Cs2Mo3O9(TeO3) (P63) by r2SCAN -> elastic constant (C11) 112 GPa, elastic constant (C12) 44.6 GPa, elastic constant (C13) 28.9 GPa, elastic constant (C33) 47.4 GPa, elastic constant (C44) 16.5 GPa
chalcopyrite Ga0.5Al0.5N, p-type carriers by r2SCAN with spin–orbit coupling -> Seebeck coefficient at 300 K (doping 1e+18 per cm³) 674 μV/K, Seebeck coefficient at 300 K (doping 1e+19 per cm³) 477 μV/K, Seebeck coefficient at 300 K (doping 1e+20 per cm³) 284 μV/K, Seebeck coefficient at 300 K (doping 1e+21 per cm³) 116 μV/K
rhombohedral Bi2Te3 (R3m, #160) by r2SCAN+rVV10 (remark: without LO-TO splitting) -> highest zone-center phonon 147 cm⁻¹; vs lab value: Bi2Te3 (R-3m): highest zone-centre phonon = 132.1 cm⁻¹ (Raman)
rhombohedral TiNb(PO4)3 (R3c, #161), p-type carriers by HSE06 with spin–orbit coupling (remark: The holes are so heavy that they may hop rather than move in bands, which the calculation assumes) -> Seebeck coefficient at 900 K (doping 1e+18 per cm³) 825 μV/K, Seebeck coefficient at 900 K (doping 1e+19 per cm³) 627 μV/K, Seebeck coefficient at 900 K (doping 1e+20 per cm³) 428 μV/K, Seebeck coefficient at 900 K (doping 1e+21 per cm³) 231 μV/K
wurtzite BAs by r2SCAN with spin–orbit coupling -> undoped Seebeck coefficient (a, 900 K) -279 μV/K, undoped Seebeck coefficient (c, 900 K) 333 μV/K
cubic PtIn6Si2O9 (Fm-3m, #225) by r2SCAN -> rms displacement along one axis at 0 K (Pt) 0.027 Å, rms displacement along one axis at 0 K (In) 0.036 Å, rms displacement along one axis at 0 K (Si) 0.040 Å, rms displacement along one axis at 0 K (O) 0.057 Å
monoclinic Sr5Ga6O14 (P2_1/c, #14), for T = 600 K by r2SCAN -> lattice thermal conductivity 1.1 W/(m K), isotopically pure lattice thermal conductivity 1.1 W/(m K), lattice thermal conductivity in 100 nm grains 1.0 W/(m K), lattice thermal diffusivity 0.41 mm²/s, isochoric heat capacity 2.66 MJ/(m³ K), heat capacity weighted anharmonic linewidth percent of frequency 7.1
cubic Co3CrSe4 (P-43m, #215) by r2SCAN+U (remark: without LO-TO splitting) -> highest zone-center phonon 291 cm⁻¹